Computed values

Q: What does r²SCAN give for the (332) surface of MnFe8 (space group I4/mmm)?
A: The γ_surf is 2.5 J/m².

Q: What does r²SCAN give for the (103) surface of RbCu4Se3 (space group P4/mmm)?
A: The WF is 3.9 eV.

Task: estimate the r²SCAN result for rhombohedral Co2Sn3Te3 (space group No. 148).
Answer: ΔH_f -0.2 eV atom⁻¹

Q: What does HSE give for cubic CaIn2O4 (space group No. 227)?
A: The calculated min. direct gap is 3.58 eV, the theoretical density is 5.57 g/cm3 and the energy above the convex hull of competing phases is -21 meV per atom.
When CaIn2O4 (orthorhombic, Pnma) is measured, the band gap is 3.88 eV (powder, diffuse reflectance).